crystal, symmetry, system, method, remark, result, measured
CoCu, P-6m2, -, PET-OMat-S (machine-learned potential), -, GH 65.52 GPa; Young's modulus E in the Hill approximation 174.3 GPa; second-order elastic constant C11 290.4 GPa; second-order elastic constant C12 158.8 GPa; second-order elastic constant C13 88.57 GPa; second-order elastic constant C33 294.9 GPa, -
SrNiSnH, "P4/nmm, No. 129", biaxially strained by -2.4% in the (100) plane, LDA, -, c 7.720 Å; mass density 6.318 g/cc; average nearest-neighbor distance 2.431 Å; minimum first-shell distance around Ni 2.457 Å; maximum distance from Ni to its first-shell neighbors 2.477 Å; out-of-plane strain ε⊥ for the (100) orientation 1.436 %, -
4H-silicon carbide, -, +2% strain applied along the [11-20] axis, HSE03, -, calculated band-gap energy 2.72 eV, "unstrained SiC (4H, P63mc): band gap = 3.2 eV (300 K)"
ordered Na1.5Li1.5Bi, "P3m1, No. 156", -, HSE06@PBE, -, calculated band-gap energy 0.63 eV, -
lautite (CuAsS), Pnma, +1.5% biaxial strain in the (001) plane, vdW-DF-cx, -, N(E) within ~0.4 eV of EF 0.091 states/eV per atom, -
B8N7P, "Pm, No. 6", +0.8% strain applied along the [010] axis, PBEsol, -, maximum distance from P to its first-shell neighbors 1.844 Å; average transverse strain -0.098 %, -
Pb2Si3C3Sn2, "R3m, No. 160", -, PBEsol, -, atomic volume 18.6 A^3/atom, -
diamond (carbon), -, +4.5% strain applied along the [001] axis, PBEsol0, -, calculated lowest direct bandgap 7.224 eV, "unstrained C (diamond, Fd-3m): smallest direct gap = 7.3 eV (298 K)"
CoPd, "C2/m, No. 12", biaxially strained by +0.5% in the (100) plane, PBE, -, N(E) within ~0.2 eV of EF 1.195 states/eV per atom; Fermi velocity averaged over the Fermi surface 2.635 10⁵ m/s; spin polarization ratio near the Fermi energy -78.20 %; largest local magnetic moment (spin contribution) 1.974 μB; elastic strain energy 0.749 meV atom⁻¹; mean in-plane stress (negative in compression) 1.631 GPa, "unstrained CoPd (alloy, Fm-3m): ordered moment = 2 μB (for Co, neutron diffuse scattering)"
CoSi, P63/mmc, -, PBEsol, -, N(E) within ~0.2 eV of EF 0.490 states/eV per atom; GH 46.89 GPa; Young's modulus E in the Hill approximation 130.4 GPa; E − E(P213) 279.6 meV atom⁻¹, -
zinc-blende AlP, F-43m, -, PET-MAD-S 1.6 (machine-learned potential), -, formation energy from the elements -0.74 eV/atom, formation enthalpy = -39.8 kcal/mol (298 K)
ordered HgS0.6Se0.4, "R3m, No. 160", -, PET-MAD-S 1.6 (machine-learned potential), -, formation energy from the elements -0.23 eV/atom, -
MnPtNi6, "Pmm2, No. 25", -, PET-OMat-S (machine-learned potential), -, lowest optical-branch frequency at the BZ center (negative for an imaginary mode) 108.6 1/cm, -
BaSnTi2O6, P4/mmm, -, LDA, doubtful, reciprocal of the direction-averaged inverse hole effective mass 0.839 mₑ, -
Sr2HfMnO6, "Fm-3m, No. 225", -, PBE+U, -, lattice parameter a 7.965 Å, -
cubic CaTiO3, Pm-3m, -, r2SCAN, doubtful, reciprocal of the direction-averaged inverse hole effective mass 1.151 mₑ, -
NbWMo2, "Cmm2, No. 35", -, PBEsol, -, N(E) within ~0.2 eV of EF 0.481 states/eV per atom; Fermi velocity averaged over the Fermi surface 6.866 10⁵ m/s, -
Ba2MgIrO6, Fm-3m, at 20 GPa, PBE, not the ground state, lattice parameter a 7.841 Å; mass density 8.090 g/cc; average nearest-neighbor distance 2.101 Å; minimum first-shell distance around O 1.924 Å; maximum distance from O to its first-shell neighbors 1.996 Å; volume change -11.79 %, -
ordered AlP0.2As0.8, "R3m, No. 160", -, HSE03, -, calculated band-gap energy 1.89 eV, -
ordered Sn0.125Si0.375Ge0.5, "Cm, No. 8", biaxially strained by +1.6% in the (001) plane, r2SCAN, -, atomic volume 23.6 A^3/atom, -
cubic perovskite SrNbO3, Pm-3m, -, r2SCAN, -, mass density 5.762 g/cc; average nearest-neighbor distance 2.186 Å; lattice parameter a 4.038 Å; average Sr-site bond length (12 nearest neighbors) 2.856 Å, a = 4.02 Å (cubic perovskite)
Hg3S2Te, "C2, No. 5", "13% unlike-species pairs, P1 ordering", r2SCAN+D3(BJ), -, conduction-band effective mass 0.54 mₑ, -
LaRuCo2Ga6, "Cmcm, No. 63", -, PBE, -, formation energy from the elements -0.33 eV/atom, -
Co2Ag3Cu11, "P3m1, No. 156", -, MACE-MPA-0 (machine-learned potential), -, bulk modulus B0 122 GPa, -